At the PET-OMat-S (machine-learned potential) level, Ge6SeTe5 (Cm) (-2% biaxial strain in the (001) plane) shows a volume of 27.0 Å³ per atom. According to PET-MAD-S 1.6 (machine-learned potential), Sn2SSe (R-3m) has a volume of 26.0 Å³ per atom. According to vdW-DF-C09, hexagonal YAlO3 (P63/mmc) (+1.5% biaxial strain in the (11-20) plane) has a volume of 12.0 Å³ per atom. Measurements on unstrained YAlO3 (P63/mmc) find a volume of 12.34 Å³/atom (diffraction). At the rev-vdW-DF2 level, AlYBN3 (P3m1) shows a volume of 10.7 Å³ per atom.